Relaxed structures from a DFT study of Bi on Si's site in Si2CN4 (Aea2)

They can include metastable forms and reference structures, such as a clean host or a free molecule. Learned potentials proposed many of the starting structures, and made any amorphous part.

A periodic cell (BiC12N48Si23, charge +1, net moment 2 μB), relaxed in HSE06 with forces of up to 0.13 eV/Å left:
84
Lattice="10.9346 0 0 5.4673 -6.963 -7.2743 5.4673 6.963 -7.2743" pbc="T T T"
C 16.366 0.037 -14.371
C 10.925 -0.542 -13.36
N 10.944 0.288 -12.491
N 13.811 -1.163 -11.949
N 19.193 -1.207 -11.909
C 19.061 -0.011 -11.938
N 18.923 1.178 -11.934
C 13.725 0.029 -11.829
N 13.623 1.216 -11.669
Si 7.728 -4.168 -9.816
Si 15.845 -2.739 -9.787
Si 16.966 2.849 -9.753
Si 13.155 -4.129 -9.731
Si 10.418 -2.766 -9.74
Si 11.475 2.842 -9.728
Si 8.741 4.143 -9.726
Si 14.221 4.182 -9.723
N 10.696 -1.134 -9.456
N 16.203 -1.141 -9.451
C 10.909 0.048 -9.461
C 16.44 0.037 -9.484
N 16.661 1.206 -9.459
N 11.115 1.226 -9.396
N 17.155 -3.65 -9.123
N 11.647 -3.728 -8.995
N 8.913 -3.24 -8.997
N 14.402 -3.191 -8.972
N 7.522 3.195 -8.968
N 12.99 3.227 -8.991
N 10.257 3.825 -8.987
N 15.728 3.76 -8.983
Bi 5.815 -4.763 -7.286
Si 11.467 -4.113 -7.32
Si 8.719 -2.883 -7.303
Si 14.186 -2.766 -7.296
Si 7.705 2.762 -7.31
Si 13.13 2.849 -7.324
Si 15.891 4.02 -7.312
Si 10.402 4.178 -7.312
N 11.074 -5.741 -7.098
N 8.244 -1.267 -7.086
N 13.739 -1.153 -7.129
C 8.164 -0.07 -7.112
C 13.63 0.039 -7.114
N 8.074 1.129 -7.097
N 13.517 1.231 -7.056
N 5.432 5.699 -7.084
N 10.714 5.815 -7.048
N 12.983 -3.772 -6.569
N 10.268 -3.127 -6.572
N 11.631 3.222 -6.569
N 8.892 3.768 -6.569
N 14.372 3.803 -6.579
N 7.639 -3.947 -6.505
N 15.664 -3.09 -6.508
N 6.18 3.107 -6.547
Si 13.145 -4.133 -4.893
Si 4.944 -2.792 -4.852
Si 10.422 -2.769 -4.896
Si 11.469 2.844 -4.903
Si 8.732 4.171 -4.908
Si 14.208 4.159 -4.903
Si 7.732 -4.149 -4.817
Si 6.012 2.815 -4.85
C 10.928 0.045 -4.66
N 10.818 -1.147 -4.641
C 5.457 0.02 -4.566
N 11.034 1.24 -4.616
N 5.286 -1.163 -4.542
N 5.62 1.21 -4.527
N 13.037 3.112 -4.208
N 4.803 3.846 -4.153
N 10.261 3.852 -4.171
N 6.18 -3.773 -4.132
N 11.633 -3.753 -4.144
N 3.431 -3.195 -4.11
N 8.914 -3.106 -4.123
N 7.534 3.197 -4.13
N 2.886 -1.169 -2.228
C 2.631 -0.009 -2.198
C 8.252 0.03 -2.18
N 8.085 1.219 -2.163
N 8.44 -1.151 -2.129
N 2.343 1.166 -2.093

A periodic cell (BiC12N48Si23, charge -2, atomic moments summing to 0.7 μB), relaxed in r2SCAN with forces of up to 0.11 eV/Å left:
84
Lattice="10.9346 0 0 5.4673 -6.963 -7.2743 5.4673 6.963 -7.2743" pbc="T T T"
C 16.373 0.049 -14.38
C 10.873 -0.506 -13.251
N 10.845 0.359 -12.427
N 19.167 -1.231 -11.9
N 13.786 -1.12 -11.906
C 19.027 -0.032 -11.923
N 18.813 1.153 -11.887
C 13.714 0.087 -11.838
N 13.674 1.283 -11.699
Si 7.663 -4.138 -9.757
Si 13.141 -4.092 -9.75
Si 10.393 -2.787 -9.747
Si 15.885 -2.8 -9.749
Si 11.508 2.835 -9.727
Si 16.946 2.853 -9.73
Si 8.76 4.123 -9.734
Si 14.236 4.191 -9.702
N 10.745 -1.156 -9.495
N 16.216 -1.156 -9.457
C 10.949 0.032 -9.495
C 16.396 0.033 -9.486
N 16.57 1.229 -9.451
N 11.153 1.217 -9.385
N 17.064 -3.834 -9.174
N 11.631 -3.734 -8.997
N 8.899 -3.189 -8.998
N 14.354 -3.138 -8.999
N 7.531 3.18 -8.975
N 13.016 3.207 -8.966
N 10.273 3.792 -8.973
N 15.752 3.829 -8.967
Bi 16.503 -5.145 -7.422
Si 11.467 -4.088 -7.317
Si 8.715 -2.861 -7.293
Si 14.23 -2.825 -7.294
Si 7.693 2.806 -7.302
Si 13.144 2.834 -7.296
Si 15.92 4.149 -7.283
Si 10.403 4.177 -7.308
N 11.042 -5.717 -7.092
N 8.39 -1.185 -7.136
N 13.776 -1.194 -7.072
C 8.267 0.006 -7.115
C 13.628 0.001 -7.077
N 10.767 5.814 -7.068
N 8.169 1.213 -7.039
N 13.466 1.197 -7.024
N 5.459 5.721 -7
N 12.987 -3.8 -6.566
N 10.307 -3.076 -6.575
N 6.155 3.07 -6.566
N 11.629 3.226 -6.555
N 8.873 3.841 -6.573
N 14.383 3.777 -6.566
N 7.633 -3.811 -6.501
N 15.685 -3.186 -6.534
Si 13.14 -4.153 -4.887
Si 7.731 -4.087 -4.883
Si 4.964 -2.861 -4.908
Si 10.427 -2.758 -4.887
Si 6.011 2.798 -4.878
Si 11.458 2.882 -4.871
Si 14.205 4.14 -4.902
Si 8.721 4.233 -4.902
C 10.921 0.067 -4.652
N 5.252 -1.195 -4.611
N 10.843 -1.135 -4.613
C 5.455 -0.01 -4.603
N 10.993 1.27 -4.628
N 5.65 1.184 -4.522
N 13.024 3.128 -4.186
N 7.523 3.224 -4.153
N 4.796 3.805 -4.155
N 10.247 3.903 -4.181
N 6.21 -3.74 -4.103
N 11.64 -3.734 -4.128
N 3.453 -3.248 -4.113
N 8.932 -3.081 -4.098
C 2.761 -0.012 -2.264
N 2.947 -1.204 -2.236
C 8.186 0.037 -2.214
N 2.569 1.176 -2.231
N 7.997 1.226 -2.249
N 8.366 -1.152 -2.12

A periodic cell (BiC12N48Si23, charge +1, net moment 2 μB), relaxed in DD-RSH-CAM with forces of up to 0.11 eV/Å left:
84
Lattice="10.9346 0 0 5.4673 -6.963 -7.2743 5.4673 6.963 -7.2743" pbc="T T T"
C 16.376 0.034 -14.386
C 10.908 -0.578 -13.375
N 10.956 0.242 -12.512
N 19.229 -1.192 -11.959
C 19.077 -0.006 -11.968
N 18.922 1.174 -11.955
N 13.857 -1.153 -11.933
C 13.728 0.032 -11.861
N 13.589 1.212 -11.758
Si 7.768 -4.164 -9.812
Si 15.817 -2.72 -9.789
Si 13.149 -4.128 -9.719
Si 10.423 -2.767 -9.731
Si 11.465 2.842 -9.725
Si 16.962 2.832 -9.738
Si 8.731 4.149 -9.709
Si 14.218 4.179 -9.702
N 10.699 -1.13 -9.487
N 16.214 -1.149 -9.465
C 10.916 0.043 -9.496
C 16.448 0.024 -9.507
N 16.681 1.182 -9.5
N 11.128 1.214 -9.444
N 17.164 -3.639 -9.115
N 11.65 -3.719 -8.972
N 8.918 -3.224 -8.977
N 14.408 -3.213 -8.951
N 12.966 3.248 -8.974
N 15.711 3.715 -8.965
N 10.24 3.802 -8.97
N 7.507 3.214 -8.95
Si 11.471 -4.118 -7.304
Si 8.738 -2.86 -7.286
Si 14.175 -2.763 -7.284
Si 7.701 2.77 -7.299
Si 13.114 2.842 -7.317
Si 15.878 3.977 -7.302
Si 10.393 4.183 -7.304
Bi 5.829 -4.735 -7.236
N 13.754 -1.145 -7.155
N 11.109 -5.755 -7.112
N 8.324 -1.231 -7.1
C 8.2 -0.046 -7.122
C 13.608 0.035 -7.139
N 8.071 1.14 -7.107
N 13.457 1.214 -7.088
N 5.384 5.665 -7.086
N 10.7 5.824 -7.074
N 11.628 3.248 -6.553
N 8.89 3.768 -6.553
N 14.372 3.754 -6.559
N 7.617 -3.869 -6.484
N 12.975 -3.757 -6.546
N 10.266 -3.157 -6.544
N 15.637 -3.092 -6.478
N 6.185 3.11 -6.527
Si 13.144 -4.134 -4.878
Si 10.426 -2.774 -4.877
Si 11.47 2.841 -4.897
Si 8.727 4.172 -4.897
Si 14.207 4.159 -4.9
Si 7.731 -4.125 -4.809
Si 4.929 -2.777 -4.831
Si 6.014 2.812 -4.837
N 10.788 -1.138 -4.659
C 10.937 0.041 -4.673
C 5.455 0.025 -4.565
N 11.085 1.225 -4.632
N 5.253 -1.146 -4.539
N 5.649 1.202 -4.534
N 13.021 3.153 -4.182
N 10.244 3.814 -4.151
N 6.181 -3.746 -4.121
N 11.644 -3.738 -4.119
N 3.428 -3.205 -4.085
N 8.929 -3.128 -4.093
N 7.522 3.221 -4.11
N 4.785 3.812 -4.134
N 2.889 -1.155 -2.235
C 2.638 -0.001 -2.217
C 8.25 0.029 -2.202
N 8.047 1.204 -2.2
N 8.475 -1.14 -2.147
N 2.351 1.17 -2.131
